DFT results

[DFT-LDA] polar orthorhombic (Pca21) HfO2 with Y on 6.25% of the cation sites and compensating vacancies on 1.56% of the O sites, (001) thin film under 0% biaxial strain, one quasirandom Hf30Y2O63 supercell (remark: not checked against measurements): lattice parameter a = 5.194 angstrom, cell parameter b = 4.993 angstrom, lattice constant c = 5.026 angstrom
[r2SCAN+rVV10] rutile-type TiO2, C2/c phase, (111) film epitaxially constrained to the MoO2 lattice, ideal rutile frame with a ≤ b (remark: not checked against measurements): lattice parameter a = 4.721 angstrom, unit-cell edge length b = 4.721 angstrom, lattice parameter c = 2.928 angstrom, cell volume divided by the number of formula units = 32.57 Å³, largest absolute difference between a cell angle and 90° = 3.1 deg
[r2SCAN+rVV10] rutile-type TiO2 with 2 substitutional Sc on the Ti sublattice and 1 vacancy on the O sublattice per 12-formula-unit cell, stress-free Pm cell, most stable ordering found, in the frame of the ideal rutile cell with a ≤ b (remark: not checked against measurements; the rutile cell can't hold a distortion that may lower it): lattice parameter a = 4.618 angstrom, unit-cell edge length b = 4.618 angstrom, lattice parameter c = 3.025 angstrom, cell volume divided by the number of formula units = 32.22 Å³, largest absolute difference between a cell angle and 90° = 2.4 deg
[DFT (PBEsol)] rutile TiO2, (101) film strained 25% of the way to the lattice of IrO2, space group P21/c, the ideal rutile cell's axes (remark: not checked against measurements; its symmetry isn't settled): lattice parameter a = 4.603 angstrom, unit-cell edge length b = 4.563 angstrom, lattice parameter c = 2.941 angstrom, cell volume divided by the number of formula units = 30.89 Å³, largest absolute difference between a cell angle and 90° = 0.1 deg
[DFT (PBEsol)] Na (space group Im-3m): lattice parameter a = 4.171 angstrom [measured: a = 4.3 Å (298 K)]
[DFT-LDA] RP-phase Sr2TiO4 with 4 Ca_Sr per 4 f.u., lowest arrangement found, stress-free, space group P-421m, the ideal Ruddlesden-Popper cell's axes a ≤ b (remark: not checked against measurements): lattice parameter a = 3.827 angstrom, unit-cell edge length b = 3.827 angstrom, lattice parameter c = 11.896 angstrom, cell volume divided by the number of formula units = 87.12 Å³, average inter-octahedral bond angle at the shared anions = 173.0 deg
[r2SCAN meta-GGA] YPt2Si2 (space group P4/nmm): lattice parameter a = 4.174 angstrom, lattice parameter c = 9.845 angstrom
[DFT (PBEsol)] Ruddlesden-Popper Sr5Ti4O13, (001) film at -3% biaxial strain, space group Ccce, the ideal Ruddlesden-Popper cell's axes a ≤ b (remark: not checked against measurements): lattice parameter a = 3.769 angstrom, unit-cell edge length b = 3.769 angstrom, lattice parameter c = 36.770 angstrom, cell volume divided by the number of formula units = 261.20 Å³, average inter-octahedral bond angle at the shared anions = 167.7 deg
[DFT (PBEsol)] AlN, layered hexagonal, buckling suppressed by constraint, Ge dopant on 12.5% and compensating V_cation on 4.17% of cation sites, zero pressure, one Al40Ge6N48 SQS (remark: not checked against measurements): lattice parameter a = 3.300 angstrom, lattice constant c = 4.191 angstrom
[r2SCAN+rVV10] layered hexagonal (held flat) GaN with La on 25% of the cation sites, stress-free, one quasi-random Ga36La12N48 cell (remark: not checked against measurements): lattice parameter a = 3.520 angstrom, lattice constant c = 5.092 angstrom
[r2SCAN meta-GGA] hafnium-doped wurtzite Al0.75Sc0.25N (6.25% of the cation sites) with 2.08% compensating cation vacancies, zero pressure, one Al32Sc12Hf3N48 SQS (remark: not checked against measurements): lattice parameter a = 3.276 angstrom, lattice constant c = 4.942 angstrom
[r2SCAN+rVV10] wz-AlN with a cation-site Lu concentration of 33.3%, (0001) thin film under +2% biaxial strain, one quasirandom Al32Lu16N48 supercell (remark: not checked against measurements): lattice parameter a = 3.378 angstrom, lattice constant c = 4.993 angstrom
[r2SCAN meta-GGA] BaPdSn3 (space group I4mm): lattice parameter a = 4.925 angstrom, lattice parameter c = 11.257 angstrom [measured: a = 4.879 Å (X-ray powder diffraction)]
[RPBE] ZrBe2 (space group P6/mmm) (remark: the lattice has imaginary phonons at 295 K in one or more functionals): lattice parameter a = 3.8376 angstrom, lattice parameter c = 3.2674 angstrom [measured: a = 3.82, c = 3.25 Å (AlB2 type)]
[r2SCAN meta-GGA] halite-type Al0.83Sc0.17N with indium replacing 2.08% of the host cations, zero pressure, one Al39Sc8InN48 SQS (remark: not checked against measurements): lattice parameter a = 4.148 angstrom
[r2SCAN+rVV10] perovskite PbTiO3, (001) film at +2% biaxial strain, space group Amm2, pseudocubic axes a ≤ b (remark: not checked against measurements): lattice parameter a = 4.066 angstrom, unit-cell edge length b = 4.066 angstrom, lattice parameter c = 3.838 angstrom, cell volume divided by the number of formula units = 63.45 Å³, average inter-octahedral bond angle at the shared anions = 165.2 deg
[DFT-LDA] planar-constrained hexagonal h-AlN with 33.3% of the cations replaced by Gd, epitaxially strained to the (0001) plane of the wurtzite phase at +2% biaxial strain, single Al32Gd16N48 SQS (remark: not checked against measurements): lattice parameter a = 3.393 angstrom, lattice constant c = 4.769 angstrom
[r2SCAN meta-GGA] ScZn12 (space group I4/mmm): lattice parameter a = 8.661 angstrom, lattice parameter c = 5.088 angstrom [measured: a = 8.814, c = 5.14 Å (diffraction)]
[DFT (PBEsol)] layered hexagonal (held flat) GaN with Zn on 8.33% of the cation sites and Ti on 8.33% of the cation sites, stress-free, one quasi-random Ga40Zn4Ti4N48 cell (remark: not checked against measurements): lattice parameter a = 3.323 angstrom, lattice constant c = 4.687 angstrom
[DFT (PBEsol)] polar orthorhombic (Pca21) ZrO2 with Nd on 6.25% of the cation sites and compensating vacancies on 1.56% of the O sites, zero pressure, one Zr30Nd2O63 SQS (remark: not checked against measurements): lattice parameter a = 5.279 angstrom, cell parameter b = 5.073 angstrom, lattice constant c = 5.109 angstrom
[r2SCAN meta-GGA] polar orthorhombic (Pca21) HfO2 with Ba on 3.12% of the cation sites and compensating vacancies on 1.56% of the O sites, (001) thin film under +2% biaxial strain, one quasirandom Hf31BaO63 supercell (remark: not checked against measurements): lattice parameter a = 5.375 angstrom, cell parameter b = 5.134 angstrom, lattice constant c = 5.036 angstrom
[r2SCAN+rVV10] wurtzite AlN with Ca on 8.33% of the cation sites and Ti on 8.33% of the cation sites, (0001) film at -1% biaxial strain, one quasi-random Al40Ca4Ti4N48 cell (remark: not checked against measurements): lattice parameter a = 3.148 angstrom, lattice constant c = 5.059 angstrom
[r2SCAN meta-GGA] wurtzite GaN, (0001) film at +1% biaxial strain (remark: not checked against measurements): lattice parameter a = 3.216 angstrom, lattice constant c = 5.160 angstrom
[DFT (PBEsol)] yttrium-doped wurtzite AlN (8.33% of cation sites) with dopants filling consecutive basal planes in turn, no external stress, supercell composition Al44Y4N48 (remark: not checked against measurements): lattice parameter a = 3.167 angstrom, lattice constant c = 5.056 angstrom